DFT results

At the DFT (PBE) level, ordered Ta0.5Nb0.5Ru (No. 139) (at 7.5 GPa) shows a lattice constant a of 4.287 Å, a lattice constant c of 6.756 Å, a density of 12.73 g/cm³, a mean distance to the nearest neighbour of 2.729 Å, a shortest distance from Nb to its first shell of neighbours of 2.729 Å and a longest distance from Nb to its first shell of neighbours of 3.378 Å. At the MACE-MPA-0 (machine-learned potential) level, Sn2Cd3Pt3 (No. 6) (remark: doubtful: it relaxed to a cell whose proportions differ from the given one's by over 8%) shows a shear modulus (Hill average) of 16.75 GPa, a Young's modulus (Hill average) of 46.69 GPa, a Poisson's ratio (Hill average) of 0.393, a longitudinal speed of sound in a polycrystal of 2.848 km/s, a transverse speed of sound in a polycrystal of 1.194 km/s and an elastic Debye temperature of 146.9 K. According to r²SCAN+D3(BJ), SnSSe (No. 186) (+1.6% biaxial strain in the (0001) plane) has a calculated smallest direct gap of 1.194 eV. At the SevenNet-l3i5 (machine-learned potential) level, PbHfBa2O6 (No. 87) shows a volume of 15.6 Å³/atom. According to DFT-LDA, famatinite (Cu3SbS4) (-3% biaxial strain in the (100) plane) has a volume of 18.2 Å³/atom. In experiments on unstrained Cu3SbS4 (I-42m), the volume is 19.49 Å³/atom (diffraction). According to TPSS, BaCaTi2O6 (Amm2) (remark: doubtful) has a hole mass (harmonic mean over directions) of 1.307 m_e. At the DFT (PBE) level, face-centered cubic elemental thallium (+4.5% shear strain between [001] and [110]) shows a density of states within about 0.2 eV of the Fermi level of 0.533 states/eV per atom and a mean Fermi velocity of 11.60 10⁵ m/s. According to PET-OMAD-S+D3(BJ) (machine-learned potential), ordered MoS0.5Se1.5 (No. 44) (+1% biaxial strain in the (010) plane) has a volume of 18.4 Å³/atom.